Calculated properties

1. Ca3SeSi3 (Cmmm): TM formation enthalpy -0.42 eV/atom
2. FeSi-type GeRu, -3% strain along [001], no Poisson relaxation: DFT-PBEsol lowest optical-branch frequency at the BZ center (negative for an imaginary mode) 116.9 cm-1
3. Ba3HfSnPbO9 (P3m1): DFT-PBEsol theoretical energy gap 1.52 eV
4. zinc-blende HgTe, +1.2% equibiaxial strain in (001): DFT (r2SCAN) (remark: without LO-TO splitting) highest phonon wavenumber at q = 0 (without LO–TO splitting) 100 cm-1; vs experimental value: HgTe (zinc blende, F-43m): highest zone-centre phonon = 116 cm⁻¹ (film, 1.5 K, resonant Raman scattering)
5. HfMgSe3 (R-3): DFT-PBEsol static dielectric constant 25.8
6. BeGe2MgP4 (I-4), -3.6% equibiaxial strain in (001): DFT (r2SCAN) unit cell dimension a 5.232 angstrom, lattice parameter c 11.05 angstrom, density ρ 3.321 g/cm3, mean nearest-neighbor separation 2.241 angstrom, d_min(Ge–first shell) 2.317 angstrom, longest Ge–X distance (X = first-shell neighbor) 2.326 angstrom
7. Sn3Si4C3 (R3m), +3% biaxial strain in the (0001) plane: r²SCAN+SOC mean atomic volume 18.8 Å³/atom
8. CN2Nb3Ti (Imm2): DFT-PBEsol mean atomic volume 11.7 Å³/atom
9. GaNb8 (Fmmm): DFT-PBEsol formation enthalpy -0.05 eV/atom
10. AsCa2Cs2P (P4mm): DFT-PBEsol static dielectric constant 12.7
11. Co2PdPt5 (I4/mmm): AM05 net magnetic moment μ 0.74 μB per atom
12. AlCdCuS3 (Cm), -2% equibiaxial strain in (001): hybrid DFT (HSE06) mean atomic volume 20.4 Å³/atom
13. Ge3Pb (I-42d), in the SnGe3 lattice: hybrid DFT (HSE06) DOS within ~0.2 eV of EF 0.012 states/eV per atom
14. Sb2Se2Te (R3m): hybrid DFT (HSE06) theoretical smallest valence-to-conduction band gap at the same k-point 0.610 eV
15. Li2NaS9 (Imm2): PBEsol+D3(BJ) (remark: doubtful: it includes the strain energy of another functional's geometry) formation enthalpy -0.59 eV/atom
16. Br2In (C2/m): HSE06+D3 density ρ 4.105 g/cm3, mean nearest-neighbor separation 2.555 angstrom, unit cell dimension a 10.48 angstrom, b lattice parameter 7.450 angstrom, lattice parameter c 5.909 angstrom, β (conventional cell) 105.5 deg; vs experimental value: Br2In (Pnna): density = 4.22 g/cm³